NiCdS₂ (R3m, No. 160); GGA-PBE; mass density 4.693 g/cm3; avg. NN distance rNN 2.318 Å; unit-cell parameter a 3.877 Å; lattice constant c 19.18 Å; average of the 4 shortest interatomic distances from the Ni site 2.276 Å
GaAu₂Gd₂P (P6̄m2, No. 187); GGA-PBEsol; mass density 10.92 g/cm3; avg. NN distance rNN 2.702 Å; unit-cell parameter a 4.318 Å; lattice constant c 7.618 Å; average of the 3 shortest interatomic distances from the P site 2.493 Å
AlAgPt₂Li₄ (R3̄m, No. 166); GGA-PBEsol; mass density 8.742 g/cm3; avg. NN distance rNN 2.526 Å; unit-cell parameter a 4.194 Å; lattice constant c 20.68 Å; average of the 14 shortest interatomic distances from the Pt site 2.750 Å
Sn₄Ru₆GdLa (P6/mmm, No. 191); GGA-PBEsol; mass density 9.844 g/cm3; avg. NN distance rNN 2.748 Å; unit-cell parameter a 5.695 Å; lattice constant c 8.272 Å; average of the 18 shortest interatomic distances from the Gd site 3.440 Å
SiSn (Pm3̄m, No. 221); DFT-LDA; mass density 6.003 g/cm3; avg. NN distance rNN 2.977 Å; unit-cell parameter a 3.437 Å; minimum distance from Sn to any other atom 2.977 Å
Cr₃CN₂ (Immm, No. 71); GGA-PBEsol; mass density 6.544 g/cm3; avg. NN distance rNN 1.988 Å; unit-cell parameter a 2.877 Å; b 4.011 Å; lattice constant c 8.620 Å; average of the 6 shortest interatomic distances from the Cr site 2.025 Å
rock-salt ScN (Fm-3m); GGA-PBE; mass density 4.280 g/cm3; avg. NN distance rNN 2.253 Å; unit-cell parameter a 4.506 Å; average of the 6 shortest interatomic distances from the N site 2.253 Å [measured: density = 4.34 g/cm³ (NaCl type, 298 K), a = 4.5 Å (rock salt)]
Ga2NP (P-6m2); rev-vdW-DF2; mass density 4.263 g/cm3; avg. NN distance rNN 2.110 Å; unit-cell parameter a 3.655 Å; lattice constant c 6.207 Å; average of the 3 shortest interatomic distances from the Ga site 2.110 Å